First-principles data

KPb2PCl2 (P-6m2), at 2 GPa by r2SCAN -> theoretical smallest direct gap 0.930 eV
In$_2$AlN$_3$ (#156) by HSE06@PBE -> theoretical smallest direct gap 1.225 eV
Ga$_3$AlAs$_4$ (#156), +1.5% uniaxial deformation along [0001], cell otherwise fixed by PBE -> theoretical smallest direct gap 0.286 eV [experiment: Ga0.75Al0.25As (alloy, F-43m): band gap = 1.81 eV (film, 300 K, direct, reflectivity)]
MgZnGe$_2$O$_4$ (#6) by PBE0@PBE -> theoretical smallest direct gap 4.267 eV
rhombohedral barium titanium oxide, +4.5% biaxial (0001) strain at constant perpendicular cell length by GW (G0W0@LDA) -> theoretical smallest direct gap 4.951 eV [experiment: unstrained BaTiO3 (P4mm): smallest direct gap = 3.05 eV (298 K, optical absorption)]
zirconium titanate (#115), at p = 8 GPa by GW (G0W0@PBE) -> theoretical smallest direct gap 4.045 eV [experiment: ZrTiO4 (alloy, Pbcn) at ambient pressure: band gap = 3.65 eV (diffuse reflectance at room temperature)]
Sr$_3$HfTi$_2$O$_9$ (#164), biaxial ε$_∥$ = -3%, (0001) plane by HSE06 -> theoretical smallest direct gap 4.029 eV
InGaSSe (P3m1), -1.5% biaxial strain in the (0001) plane by HSE06@PBE -> theoretical smallest direct gap 1.707 eV
BaPbZr2O6 (Amm2) by PBE0@PBE -> theoretical smallest direct gap 5.849 eV
ThZnSe3 (Cmcm), on the lattice of ThMnSe3 by HSE06 -> theoretical smallest direct gap 1.716 eV
GeSi$_9$ (#160) by HSE06 -> theoretical smallest direct gap 2.136 eV
cubic BZO (#221), +2.4% strain applied along the [001] axis by PBE -> theoretical smallest direct gap 3.321 eV [experiment: unstrained BaZrO3 (cubic perovskite, Pm-3m): smallest direct gap = 4.89 eV (UV-visible transmittance)]
1T-zirconium(IV) selenide (#164), in the SnSe$_2$ lattice by LDA (remark: doubtful: the gap is so narrow that the bands may be crossed or inverted) -> theoretical smallest direct gap 0.735 eV [experiment: unstrained ZrSe2 (P-3m1): smallest direct gap = 1.61 eV]
gallium orthoniobate (#12) by LDA -> theoretical smallest direct gap 3.696 eV
Pb2ZnS2Se (Cm) by GW (G0W0@PBE) (remark: doubtful: the cell's symmetry or starting geometry may have kept it from a lower structure) -> theoretical smallest direct gap 0.979 eV
In3AlAs4 (Cm), +2.25% shear strain between [001] and [010] by PBE0 -> theoretical smallest direct gap 1.554 eV